At the LDA level, Pt4CoNi5 in P4/mmm (remark: without LO-TO splitting) shows a highest-frequency Γ mode without LO–TO splitting of 263 cm⁻¹.

According to PBE0, La4Ti3O12 in R-3 has a computed minimum vertical band gap of 5.266 eV. Experiment gives it a band gap of 3.95 eV (powder, diffuse reflectance onset).

According to HSEsol, TaTi2S2Se4 in No. 8 has an average DOS within approximately ±0.2 eV of the Fermi level of 0.342 states/eV per atom.

According to PBEsol, MgNa2SnSe4 in No. 82 (on the lattice of MgAg2SnSe4) has an effective mass of electrons of 0.27 m₀.

At the EAM (force field) level, CoPt2Ni in No. 123 shows a volume per atom of 13 Å^3/atom.

According to r2SCAN, PdIn3Bi3 in No. 107 has a volume per atom of 27 Å^3/atom.

At the AM05 level, Ir3Ni in No. 123 shows an average DOS within approximately ±0.2 eV of the Fermi level of 1.160 states/eV per atom and an avg. Fermi velocity v_F of 3.967 10⁵ m/s.

According to LC-ωPBE, CaS2C2O6Cl6 in No. 148 has a computed minimum vertical band gap of 12.47 eV.

According to r2SCAN, Ca2Rh3Zn in No. 166 has an a-axis lattice constant of 5.439 Å, a c-axis length of 12.44 Å, a density of 7.100 g/cc, an avg. NN distance r_NN of 2.743 Å, a distance from zinc to the closest atom in its first coordination shell of 2.601 Å and a maximum first-shell bond length around zinc of 2.601 Å.

According to r2SCAN, Pt3Cu2 in No. 166 (at 5 GPa) has an a-axis lattice constant of 2.704 Å, a c-axis length of 32.39 Å, a density of 17.30 g/cc, an avg. NN distance r_NN of 2.611 Å, a distance from copper to the closest atom in its first coordination shell of 2.607 Å and a maximum first-shell bond length around copper of 2.704 Å.

According to LDA, W2Mo2S5Te3 in No. 156 (remark: doubtful: it includes the strain energy of another functional's geometry) has an enthalpy of formation of -0.7 eV per atom.

At the PBEsol level, epsilon-iron monosilicide shows a bulk modulus K of 240 GPa. Measurements on it find a bulk modulus of 172 GPa (B20, powder, X-ray diffraction in multianvil apparatus).

According to PBEsol+DMFT, Fe3Al2Si in No. 164 (+2% biaxial strain in the (0001) plane) has a largest lasting magnetic moment of any d shell in the paramagnetic regime of 0.361 μB, a max. instantaneous d moment of 1.657 μB and a QP mass enhancement of 1.490.

At the r2SCAN level, In4GaB2P7 in Imm2 shows a volume per atom of 20 Å^3/atom.

According to SevenNet-l3i5 (machine-learned potential), VTe2 (vanadium(IV) telluride) in No. 186 (remark: doubtful: it includes the strain energy of another functional's geometry) has an enthalpy of formation of -0.3 eV per atom.

According to HSE06, Ti2SnS6 in P-3m1 has a computed minimum vertical band gap of 1.322 eV.